1. Ge3As4 (space group I-43d), +0.8% (001) biaxial strain: SevenNet-l3i5+D3(BJ) (machine-learned potential) wavenumber of the lowest-lying optical phonon at the Brillouin zone centre (negative if imaginary) 23.13 cm⁻¹
2. TlHF2 (space group P4/mmm): PET-MAD-S 1.6 (machine-learned potential) wavenumber of the lowest-lying optical phonon at the Brillouin zone centre (negative if imaginary) -53.67 cm⁻¹
3. Ga2InN3 (gallium indium nitride) (space group P-3m1): PBE wavenumber of the lowest-lying optical phonon at the Brillouin zone centre (negative if imaginary) -48.11 cm⁻¹
4. SnTiS2Se2 (space group P2/m): PBE+D3(BJ) wavenumber of the lowest-lying optical phonon at the Brillouin zone centre (negative if imaginary) 53.57 cm⁻¹
5. InF3 (space group Pm-3m), -3% biaxial strain in the (110) plane, other dimensions held: LDA (remark: doubtful) wavenumber of the lowest-lying optical phonon at the Brillouin zone centre (negative if imaginary) 61.21 cm⁻¹
6. WMo (space group Cmmm), -3.6% biaxial strain in the (001) plane: PBE wavenumber of the lowest-lying optical phonon at the Brillouin zone centre (negative if imaginary) 139.3 cm⁻¹
7. In4NPAs2 (space group R3m): PET-OMat-S (machine-learned potential) wavenumber of the lowest-lying optical phonon at the Brillouin zone centre (negative if imaginary) 36.03 cm⁻¹
8. CdHgZnS3 (cadmium mercury zinc sulfide) (space group P3m1): LDA wavenumber of the lowest-lying optical phonon at the Brillouin zone centre (negative if imaginary) 29.27 cm⁻¹
9. TiRuIrAl intermetallic (space group P4mm), +3% strain along the [001] axis, no transverse cell relaxation: PET-MAD-S 1.6 (machine-learned potential) wavenumber of the lowest-lying optical phonon at the Brillouin zone centre (negative if imaginary) 120.4 cm⁻¹
10. Sr2CaZr2O7 (strontium calcium zirconium oxide) (space group I4mm): SevenNet-0 (machine-learned potential) wavenumber of the lowest-lying optical phonon at the Brillouin zone centre (negative if imaginary) -131.0 cm⁻¹
11. rhombohedral KAsF6, -1.5% axial strain in the [11-20] direction: PBE wavenumber of the lowest-lying optical phonon at the Brillouin zone centre (negative if imaginary) 27.38 cm⁻¹, average high-frequency dielectric constant 1.952, mean long-wavelength refractive index 1.397
12. ZnAl2 (space group P-3m1), -3% biaxial strain in the (0001) plane, other dimensions held: PBE (remark: doubtful: the k-mesh, or the interpolation on it, may be too coarse) wavenumber of the lowest-lying optical phonon at the Brillouin zone centre (negative if imaginary) 93.35 cm⁻¹
13. ordered Ga0.25In0.75N (space group P-43m): PBEsol+D3(BJ) wavenumber of the lowest-lying optical phonon at the Brillouin zone centre (negative if imaginary) 115.1 cm⁻¹
14. Sn3Se2Te (space group P-3m1), +0.75% biaxial strain in the (0001) plane: PBE wavenumber of the lowest-lying optical phonon at the Brillouin zone centre (negative if imaginary) -48.69 cm⁻¹
15. cubic perovskite YAlO3 (space group Pm-3m): PBEsol wavenumber of the lowest-lying optical phonon at the Brillouin zone centre (negative if imaginary) -81.55 cm⁻¹, average high-frequency dielectric constant 4.682; vs expt.: YAlO3 (orthorhombic distorted perovskite (Pbnm), Pnma): electronic permittivity = 3.677 (single crystal, along a, 300 K, spectroscopic ellipsometry)
16. Si2GeSn (space group Pm): PBE wavenumber of the lowest-lying optical phonon at the Brillouin zone centre (negative if imaginary) 41.75 cm⁻¹